Simulation summary

ordered CGe₀.₄Si₀.₆ (space group R3m) | HSE06 | calculated band gap: 0.00 eV
ordered AgIn₀.₅Ga₀.₅Te₂ (space group I4̄) | GW (G₀W₀@HSE06) | calculated band gap: 1.34 eV [lab value: AgIn0.5Ga0.5Te2 (alloy, I-42d): band gap 1.12 eV (film, 295 K, optical absorption edge)]
paramontroseite VO₂, under +3.6% shear between [001] and [100] | LDA | calculated band gap: 0.00 eV [lab value: unstrained VO2 (monoclinic): band gap 0.6 eV (semiconducting phase, approximate value)]
CuAgIn2S4 (space group I-4) | B1WC | calculated band gap: 1.13 eV
In5AlAs6 (space group P-4m2) | optB86b-vdW | calculated band gap: 0.00 eV
ordered In₀.₅Ga₀.₂₅Al₀.₂₅P (space group P3m1) | HSE06 | calculated band gap: 1.55 eV [lab value: In0.5Ga0.25Al0.25P (alloy, F-43m): band gap 2.25 eV (disordered alloy, at direct-indirect crossover composition)]
ordered Cd₀.₂Zn₀.₈S (space group R3m), same cell size and shape as CdZn₄Se₅ | HISS | calculated band gap: 2.80 eV [lab value: Cd0.2Zn0.8S (alloy, F-43m): band gap 3.25 eV (film, 190 nm, optical absorption)]
Mg₄AuSn (space group I422) | rMGGAC | calculated band gap: 0.00 eV
BP (space group P6₃/mmc) | r2SCAN | calculated band gap: 0.00 eV [lab value: BP (zincblende, F-43m): band gap 2.1 eV (300 K)]
ordered Ga₀.₇₅Al₀.₂₅P (space group Pmm2), same cell size and shape as Ga₃AlAs₄ | r2SCAN | calculated band gap: 1.66 eV
ordered HgS₀.₂₅Se₀.₅Te₀.₂₅ (space group P4̄m2), same cell size and shape as Cd₄SSe₂Te | HSE06 (remark: doubtful: the k-mesh, or the interpolation on it, may be too coarse) | calculated band gap: 0.16 eV
CaMgBiH (space group P4/nmm) | TPSSh | calculated band gap: 0.52 eV
HfRuIrAl (space group F4̄3m), same cell size and shape as TiRuIrAl | HSE06 | calculated band gap: 0.76 eV
Li₂CO₃ (space group P6₃/mcm) | AM05 | calculated band gap: 3.70 eV [lab value: Li2CO3 (C2/c): optical gap 7.5 eV (roughly, between 7.1 and 7.6 eV by the onset's assumed shape, at 295 K, by reflection electron energy loss spectroscopy)]
KZn₂GaSe₄ (space group I4̄) | GW (G₀W₀@r²SCAN) | calculated band gap: 1.78 eV
Sb₂S₃ (space group P2₁/c) | rVV10 | calculated band gap: 1.28 eV [lab value: Sb2S3 (Pnma): band gap 1.68 eV]